DFT results

## orthorhombic cesium lead bromide
r2SCAN+D3 results
E_f: -1.49 eV/atom

## L12 FePt3 (Pm-3m)
r2SCAN+rVV10 results
volume per atom: 14.5 Å³/atom
experimental value: volume 14.42 Å³/atom (diffraction)

## CrF2 (P21/c)
vdW-DF-cx results
magnetic moment: 1.33 μ_B/atom

## ytterbium hexaboride (Pm-3m), on the r2SCAN structure
HSE results
theoretical energy gap: 0.08 eV
experimental value: band gap 0.3 eV (approximate, between B 2p valence and Yb 5d conduction states)

## wolframite-type magnesium tungstate, on the r2SCAN structure
G0W0 from r2SCAN results
theoretical energy gap: 5.41 eV
experimental value: band gap 4.06 eV (wolframite, monoclinic)

## LaAl (Cmcm)
MACE-MPA-0 (a learned potential that was trained on PBE), at its own relaxed structure and not DFT's results
E_f: -0.42 eV/atom

## Pb7Bi4Se13 (C2/m)
GGA-PBEsol results
lattice parameter a: 14.016 Å
unit cell dimension c: 23.461 Å
experimental value: a = 13.991, b = 4.262, c = 23.432 Å (300 K, on the paper's own axes)

## thiospinel CuRh2S4
r2SCAN+D4 results
vL: 5.54 km s⁻¹
transverse speed of sound: 2.53 km s⁻¹
ΘD: 332 K

## Tl2CdSnSe4 (I-42m)
HSE results
theoretical direct band gap: 1.28 eV
experimental value: band gap 1.32 eV (300 K, optical absorption)

## skutterudite rhodium triantimonide
HSE06, corrected for spin-orbit coupling results
theoretical direct band gap: 0.16 eV

## GaMo4S8 (F-43m)
SCAN results
lattice parameter a: 9.776 Å
experimental value: a = 9.73 Å (single crystal, X-ray diffraction)

## rock-salt tin telluride, on the r2SCAN structure
diffusion Monte Carlo results
cohesive energy: 3.12 eV/atom
experimental value: cohesive energy 568 kJ/mol (heats of formation)

## Eu2O2(SO4) (C2/c)
rev-vdW-DF2 results
volume per atom: 12.5 Å³/atom
experimental value: volume 12.36 Å³/atom (diffraction)

## Li2PbGeS4 (I-42m), on the r2SCAN structure
G0W0 from r2SCAN, plus r2SCAN's shift by spin-orbit coupling results
theoretical energy gap: 2.68 eV
experimental value: band gap 2.41 eV (tetragonal)

## hcp technetium
r2SCAN0 results
volume per atom: 13.8 Å³/atom
experimental value: volume 14.30 Å³/atom (diffraction)

## sillenite-type Bi12TiO20
optB88-vdW results
theoretical energy gap: 2.33 eV
experimental value: optical gap 2.9 eV (sillenite, approximate absorption edge)

## ytterbium phosphide (Fm-3m)
rVV10 results
magnetic moment: 0.00 μ_B/atom

## CsTmCdTe3 (Cmcm)
r2SCANh results
E_f: -1.33 eV/atom

## Hg2SO4 (P2/c)
r2SCAN0 results
theoretical direct band gap: 5.08 eV

## tetrahydroxydiboron (P21/c)
r2SCAN0 results
theoretical direct band gap: 7.39 eV

## alpha-strontium phosphate
r²SCAN results
theoretical direct band gap: 6.61 eV

## orthorhombic CuGeO3 (Pmma)
B3LYP results
remark: in its own antiferromagnetic order
magnetic moment: 0.00 μ_B/atom

## Ag2Nb(S2)(P2S6) (Pnma)
HSE06+D3 results
lattice parameter a: 11.988 Å
b: 26.304 Å
unit cell dimension c: 6.643 Å
experimental value: a = 12.219, b = 26.372, c = 6.752 Å (diffraction, on the paper's own axes)

## Fe4O5 (Cmcm)
revPBE+D3 results
remark: D3 may have made this false
E_f: -1.07 eV/atom

## half-Heusler ZrCoSb
HSE results
theoretical energy gap: 1.60 eV

## antimony sulfobromide (Pnma)
BEEF-vdW results
lattice parameter a: 8.798 Å
b: 4.038 Å
unit cell dimension c: 10.347 Å
experimental value: a = 8.26, b = 3.97, c = 9.79 Å (diffraction, on the paper's own axes)

## cubic Laves phase ZrV2
rev-vdW-DF2 results
spin moment at the V site: 0.00 Bohr magnetons

## Li2In2GeSe6 (Cc)
rVV10 results
lattice parameter a: 12.953 Å
b: 7.517 Å
unit cell dimension c: 12.901 Å
β angle: 110.49 deg
experimental value: a = 12.723, b = 7.453, c = 12.67 Å (single crystal, 296 K, single-crystal diffraction, on the paper's own axes)

## Ba(IO3)2·H2O (C2/c)
BEEF-vdW results
lattice parameter a: 13.803 Å
b: 8.314 Å
unit cell dimension c: 9.277 Å
β angle: 132.13 deg
experimental value: b = 7.981 Å (single crystal, 295 K, single-crystal X-ray diffraction, on the paper's own axes)

## cubic Laves phase HfCo2
revTPSS results
volume per atom: 13.1 Å³/atom
experimental value: volume 13.68 Å³/atom (diffraction)

## InSb2Se4Br (C2/m)
PBE0 results
theoretical direct band gap: 2.31 eV
experimental value: band gap 1.35 eV (UV-vis diffuse reflectance)

## ZnBr2 (I41/acd)
r2SCANh results
lattice parameter a: 11.801 Å
unit cell dimension c: 21.550 Å
experimental value: a = 11.434, c = 21.8 Å